Simulation summary

Formula; Case; Theory; Remark; Calculated E_gap [eV]; measured
clinoenstatite-type magnesium metagermanate; (0 0 1) facet, 7.7 Å film; HSEsol; doubtful: the cells may differ in a second way, such as a distortion that only some of them made, so their differences needn't come from the stated change; 3.38; bulk MgGeO3 (Pbca): optical gap 5.68 eV (polycrystal, 295 K, diffuse reflectance)